| crystal | symmetry | method | volume [Å³ per atom] | expt. |
|---|---|---|---|---|
| HfNiGe | F4̄3m | GGA-PBE | 16.8 | - |
| InGaSbP | R3m | SevenNet-l3i5 (machine-learned potential) | 28.1 | - |
| TiSi₃O₈ | P3m1 | PBE+U | 19.4 | - |
| CsCl-type RhIn | Pm3̄m | MACE-MPA-0 (machine-learned potential) | 17.0 | volume 16.32 Å³/atom (diffraction) |
| Sn2SSe | Pmn21 | PET-MAD-S 1.6 (machine-learned potential) | 26.8 | - |
| Ge3Sb2SeS2Te3 | Cm | r²SCAN | 28.7 | - |
| FeCo2Ni2 | I4/mmm | MEAM (force field) | 11.2 | - |
| TiCrO₄ | Cmmm | PET-OMat-S (machine-learned potential) | 10.4 | - |
| HfZrSi₂O₈ | I4̄ | MACE-MPA-0 (machine-learned potential) | 10.1 | - |
| ZrTiO₄ | C2/m | GGA-PBEsol | 12.7 | - |
| VSn₃O₈ | Immm | r²SCAN | 11.6 | - |
| Li9Al4 | P-1 | GGA-PBE | 16.7 | Li9Al4 (C2/m): volume 17.14 Å³/atom (diffraction) |
| alpha-cristobalite SiO₂ | - | PET-OMat-S (machine-learned potential) | 15.3 | volume 14.27 Å³/atom (diffraction) |
| BaSr2Pt3Sb3 | R32 | r²SCAN | 28.0 | - |
| Sn₂GeSiO₈ | P1̄ | r2SCAN+D3(BJ) | 10.1 | - |
| Bi2Te3 | R-3m | r2SCAN+rVV10 | 35.0 | volume 33.95 Å³/atom (diffraction) |
| CuO | P42/mmc | GGA-PBE | 11.2 | CuO (C2/c): volume 10.13 Å³/atom (diffraction) |
| Sn₃Si₅ | Cm | PET-MAD-S 1.6 (machine-learned potential) | 25.2 | - |
| Nb₃MoCo₂ | Fmm2 | PET-OMat-S (machine-learned potential) | 15.3 | - |
| orthorhombic NiSi | Pnma | GGA-PBE | 12.3 | volume 12.09 Å³/atom (diffraction) |
| GeSiO₄ | P4̄2₁m | PET-OMat-S (machine-learned potential) | 8.9 | - |
| Ce₃HfO₈ | Pm3̄m | GGA-PBE | 12.9 | - |
| CuGaAsBr | R3m | PET-MAD-S 1.6 (machine-learned potential) | 23.3 | - |
| rhombohedral BaTiO₃ | R3m | SevenNet-l3i5 (machine-learned potential) | 13.6 | volume 12.83 Å³/atom (diffraction) |